Computed values

* silica in P6322: SevenNet-0+D3(BJ) (machine-learned potential) (remark: without LO-TO splitting) ω_max(Γ) 1231 cm-1; vs measured: SiO2 (P42/mnm): highest zone-centre phonon = 966.2 cm⁻¹ (Raman)
* WMo3S8 in P-6m2: GFN1-xTB (tight binding) (remark: doubtful: it relaxed to a cell whose proportions differ from the given one's by over 8%; without LO-TO splitting) ω_max(Γ) 444 cm-1
* Zn3Bi2 in Pn-3m: SevenNet-0 (machine-learned potential) (remark: without LO-TO splitting) ω_max(Γ) 125 cm-1
* Ce2NiZrO6 in Fm-3m: SevenNet-0 (machine-learned potential) (remark: without LO-TO splitting) ω_max(Γ) 826 cm-1
* Al2SeS in P-6m2: LDA (remark: without LO-TO splitting) ω_max(Γ) 487 cm-1
* bismuth tellurochloride in P63mc, +1.5% biaxial strain in the (0001) plane: PBE+D3(BJ) (remark: without LO-TO splitting) ω_max(Γ) 188 cm-1
* In2SeS in P-3m1: LDA (remark: without LO-TO splitting) ω_max(Γ) 283 cm-1
* strontium aluminum niobate in P4/mmm: SevenNet-0 (machine-learned potential) (remark: without LO-TO splitting) ω_max(Γ) 726 cm-1
* CsAgMgSe2 in P-4m2: PBEsol (remark: without LO-TO splitting) ω_max(Γ) 255 cm-1
* WSeTe, atomically thin sheet, +1.5% uniaxial strain along a shortest lattice vector: CHGNet 0.3.0 (machine-learned potential) (remark: without LO-TO splitting) ω_max(Γ) 232 cm-1
* Y2TaNbO8 in P2: MACE-MPA-0 (machine-learned potential) (remark: without LO-TO splitting) ω_max(Γ) 766 cm-1
* CdHg2Te3 in C2, -1.5% uniaxial strain along [100]: PBE (remark: without LO-TO splitting) ω_max(Γ) 174 cm-1